We ran HSE on SnPb2S3 (P-3m1) and found that its calculated smallest direct gap is 0.525 eV.
We ran HSE06@PBE on GaCaGeH (P3m1) and found that its calculated smallest direct gap is 1.331 eV.
We ran r²SCAN+rVV10 on m-HfO2 and found that its calculated smallest direct gap is 4.643 eV. In experiments on HfO2 (P21/c), the smallest direct gap is 5.61 eV (monoclinic, powder, 300 K, diffuse reflectance).
When dolomite-type Mg0.5Cd0.5CO3 is calculated with GGA-PBE, the calculated smallest direct gap is 4.341 eV.
We ran GGA-PBEsol on BaCaTi2O6 (P4/mmm) (-2.4% biaxial strain in the (110) plane, other dimensions held) and found that its calculated smallest direct gap is 1.979 eV.
We ran B3LYP on SiO2 (P6222) and found that its calculated smallest direct gap is 7.764 eV. In experiments on SiO2 (P42/mnm), the optical gap is 8.75 eV (single crystal, 290 K, optical absorption threshold).
We ran GGA-PBE on Zn7S6Se (R3m) and found that its calculated smallest direct gap is 1.460 eV.
We ran r²SCAN+D3(BJ) on Al3PAsSb (Cm) (+4.5% biaxial strain in the (001) plane) and found that its calculated smallest direct gap is 1.381 eV.
We ran HSEsol on Cd4Se3Te (Cm) and found that its calculated smallest direct gap is 1.287 eV.
We ran GGA-PBE on ordered HfGe0.5Si0.5O4 (I-4) and found that its calculated smallest direct gap is 4.772 eV.
We ran rSCAN on Hf3TiO8 (Pmmm) and found that its calculated smallest direct gap is 2.065 eV.
When HfP2S6 (Fdd2) is calculated with revPBE, the calculated smallest direct gap is 2.482 eV.
When HgZnSe2 (P63mc) is calculated with HSE, the calculated smallest direct gap is 0.810 eV.
When SnTiPb2O6 (P4/mmm) (on the lattice of Ba2TiSnO6) is calculated with GGA-PBE, the calculated smallest direct gap is 1.806 eV.
We ran GGA-PBEsol on ordered MgS0.5Se0.5 (P-4m2) (+1% uniaxial strain along [110], other dimensions held) and found that its calculated smallest direct gap is 2.664 eV.
We ran GGA-PBEsol on WSnO5 (Pmn2_1) (-3.6% uniaxial strain along [001]) and found that its calculated smallest direct gap is 1.022 eV.
We ran r²SCAN0 on HfSnTi2O8 (P2) and found that its calculated smallest direct gap is 5.885 eV.
When Hf3CaBa2O9 (Amm2) is calculated with GGA-PBE, the calculated smallest direct gap is 3.879 eV.
When NaCl-type CsI (-1.5% biaxial strain in the (001) plane) is calculated with GW (G0W0 from PBE), the calculated smallest direct gap is 5.971 eV. Measurements on unstrained CsI (Pm-3m) find a band gap of 6.2 eV.
When ordered Mg0.25Zn0.75O (C2/m) is calculated with GGA-PBEsol, the calculated smallest direct gap is 1.984 eV. As measured, Mg0.25Zn0.75O (alloy, wurtzite, P63mc) has a band gap of 3.8 eV (film, 300 K, optical absorption).
When In2ScY3N6 (Pmmm) (+1% biaxial strain in the (001) plane) is calculated with HSE, the calculated smallest direct gap is 1.306 eV.
We ran PBE+rVV10L on ZrHf2O6 (P-3m1) and found that its calculated smallest direct gap is 3.731 eV.
We ran PBE0@PBE on ordered Cd0.5Zn0.5Te (R3m) (at 2 GPa) and found that its calculated smallest direct gap is 2.200 eV.
We ran GGA-PBEsol on cubic PbHfO3 (Pm-3m) and found that its calculated smallest direct gap is 2.395 eV. In experiments on PbHfO3 (perovskite, Pbam), the band gap is 3.4 eV (optical measurement).